Simulation summary

| formula | space group | system | theory | remark | result | measured |
|---|---|---|---|---|---|---|
| InOF | R3̄m | - | MS2 | - | calculated Eg^dir 2.067 eV | - |
| NaMgAs | P4/nmm | -2% biaxial strain in the (001) plane | PET-OMat-S (machine-learned potential) | - | volume 22.8 Å3/atom | unstrained NaMgAs (P4/nmm): volume = 23.18 Å³/atom (diffraction) |
| Ga₃BAs₄ | P4̄3m | - | DFT (PBE) | - | volume 21.4 Å3/atom | - |
| tetragonal PtS | - | biaxially strained by -1% in the (001) plane | DFT (PBEsol) | - | bulk modulus B0 155 GPa | - |
| lutetium gold germanide (LuAuGe) | P6₃mc | - | DFT (PBE) | doubtful | N(E) within ~0.2 eV of EF 0.146 states/eV per atom | - |
| gamma-Mg₂SiO₄ | - | - | PET-OMAD-S+D3(BJ) (machine-learned potential) | - | volume 9.3 Å3/atom | volume = 9.36 Å³/atom (diffraction) |
| zirconium titanium carbide (Zr₃TiC₄) | Pm3̄m | - | DFT (PBEsol) | - | isotropic aggregate VP 8.566 km s⁻¹; transverse wave speed cT in a polycrystalline solid 5.178 km s⁻¹; Debye temperature from elastic constants 741.9 K | - |
| hcp Tc | P6₃/mmc | - | DFT (PBE) | - | N(E) within ~0.2 eV of EF 0.974 states/eV per atom; average electron speed at the Fermi level 5.192 10⁵ m/s | - |
| 3C-SiC | F4̄3m | -2.4% strain along [110], no Poisson relaxation | GW (G₀W₀@PBE) | - | calculated Eg^dir 5.377 eV | unstrained SiC (cubic, F-43m): smallest direct gap = 6.0 eV (300 K) |
| potassium lithium bromide (KLi₃Br₄) | Pm3̄m | - | PBE0@PBE | - | calculated Eg 6.13 eV | - |
| WSiAs | P4/nmm | - | PET-MAD-S 1.6 (machine-learned potential) | - | frequency of the lowest Γ-point optical mode (negative values denote imaginary frequencies) 116.3 cm^-1 | - |
| hafnium molybdenum titanium nitride (Hf₂MoTiN₄) | I4/mmm | - | optB86b-vdW | doubtful: it includes the strain energy of another functional's geometry | formation energy -1.56 eV atom⁻¹ | - |
| α-Sn | Fd-3m | +2% uniaxial strain along [111] | PET-OMat-S (machine-learned potential) | without LO-TO splitting | highest-frequency Γ mode without LO–TO splitting 176 cm^-1 | Sn (alpha (diamond cubic), Fd-3m): highest zone-centre phonon = 196.7 cm⁻¹ (film, 300 K, Raman mapping) |
| zinc-blende BP | - | pressurized to 12 GPa | DFT (PBE) | - | volume 11.0 Å3/atom | BP (F-43m) at ambient pressure: volume = 11.77 Å³/atom (diffraction) |
| ZnO | F-43m | +2.4% uniaxial strain along [110], other dimensions held | rigid-ion Morse (force field) | - | strain energy per atom 4.581 meV/atom; uniaxial stress σ (positive in tension) 5.162 GPa | - |
| NaAsCO | R3m | - | r2SCAN meta-GGA | - | hole effective mass (harmonic mean over directions) 1.502 mₑ | - |